Calculated properties

Compound; Space group; System; expt.; Functional; Remark; Result
C24H56BiI9N4; P-1; [010] axis strained uniaxially by -1.5%; C24H56BiI9N4 (P-1): a = 8.535, b = 10.204, c = 14.076 Å (290 K, X-ray diffraction, on the paper's own axes); HSE06; doubtful: the cell may not be fully relaxed; "cell parameter a 8.796 Å; length of lattice vector c 14.49 Å"
CuK2; P6/mmm; -; -; r2SCAN+SOC; -; "near-Fermi-level density of states (DOS, window half-width ≈ 0.2 eV) 0.393 states/eV per atom; average vF 6.409 10⁵ m/s"
Al3Zr5; I4/mcm; -; -; SCAN; -; near-Fermi-level density of states (DOS, window half-width ≈ 0.4 eV) 1.052 states/eV per atom
BaO6ScSrTi; F-43m; -; -; MS-B86bl; -; V/N 13.7 Å³/atom
Bi2O6Sr; P-31m; -; band gap 1.93 eV (PbSb2O6 type); HSE06; -; computed band-gap energy 2.70 eV
manganese triiodide (MnI3); P6_3/mcm; -; -; vdW-DF-C09; -; maximum site-projected spin moment 3.717 μ_B
BeSSe2Zn2; Imm2; -; -; PET-OMAD-S (machine-learned potential); -; frequency of the lowest Γ-point optical mode (negative values denote imaginary frequencies) 66.64 cm-1
Ba2O5Tl2; Ima2; -; -; LDA; doubtful: it includes the strain energy of another functional's geometry; enthalpy of formation -1.86 eV/atom
Fe6Ga2N; P4/mmm; +2.4% biaxial strain in the (001) plane, other dimensions held; -; PBEsol; -; computed band-gap energy 0.00 eV
BaNdPt4; F-43m; -; -; PBEsol; -; computed band-gap energy 0.00 eV
AgLi2NaRb4Te4; I-42m; -; -; r2SCAN; -; "Hill shear modulus 10.22 GPa; Hill-averaged Young's modulus 26.20 GPa; elastic stiffness coefficient c11 37.83 GPa; elastic stiffness coefficient c12 7.86 GPa; elastic stiffness coefficient c13 14.68 GPa"
B7AlAs2Sb6; Pm; -; -; PET-MAD-S 1.6 (machine-learned potential); -; frequency of the lowest Γ-point optical mode (negative values denote imaginary frequencies) 66.28 cm-1
GdNSc2Zn; P4/mmm; -; -; HSE06; -; "near-Fermi-level density of states (DOS, window half-width ≈ 0.2 eV) 0.458 states/eV per atom; spin polarization P close to the Fermi level -33.20 %; maximum site-projected spin moment 7.033 μ_B"
MoW2Se3Te3; P3m1; -; -; PET-OMat-S (machine-learned potential); doubtful: it includes the strain energy of another functional's geometry; enthalpy of formation -0.14 eV/atom
CdCu4Sn; C2/m; -; -; r2SCAN; -; "volumetric mass density 9.098 g/cm^3; mean nearest-neighbour (NN) spacing 2.592 Å; cell parameter a 9.287 Å; b lattice parameter 3.208 Å; length of lattice vector c 6.321 Å; lattice parameter β (conventional cell) 109.8 degrees"
BiSbTi2Zr2; I4mm; -; -; HSE06; -; bulk modulus B0 120 GPa
hanawaltite (Cl2Hg7O3); -; -; volume 22.09 Å³/atom (diffraction); r2SCAN; -; V/N 22.7 Å³/atom
CoMoTi3V3; Fmmm; -; -; HSE06; doubtful: it includes the strain energy of another functional's geometry; enthalpy of formation 0.09 eV/atom
BaSb4O6; P4/mmm; -; -; HSE06; -; near-Fermi-level density of states (DOS, window half-width ≈ 0.4 eV) 0.101 states/eV per atom
BiCrI6; C2; -; -; LAK; -; "orientationally averaged effective hole mass (harmonic average) 1.350 m₀; maximum site-projected spin moment 3.157 μ_B"
CoGeIrMn; F-43m; -; -; r2SCAN; -; "near-Fermi-level density of states (DOS, window half-width ≈ 0.2 eV) 0.248 states/eV per atom; average vF 6.340 10⁵ m/s; spin polarization P close to the Fermi level 82.32 %; Hill shear modulus 79.38 GPa; Hill-averaged Young's modulus 212.1 GPa; elastic stiffness coefficient c11 278.3 GPa"
C6Ge6Si3Sn; Pm; (001) biaxial strain, ε = -1%; -; PET-OMat-S (machine-learned potential); -; V/N 14.1 Å³/atom
S2Se3TeW3; Cm; -; -; r2SCANh; -; "E_onset (α = 10 μm⁻¹) 2.391 eV; spectral reflectance at 589 nm 35.65 %; index of refraction n for 589 nm light 3.964; extinction coefficient k at 589 nm 0.019; index of refraction n for 193 nm light 2.312; extinction coefficient k at 193 nm 2.476"
Fe4MoTa; P-3m1; (0001) biaxial strain, ε = -1.2%; -; MACE-MPA-0 (machine-learned potential); -; V/N 12.6 Å³/atom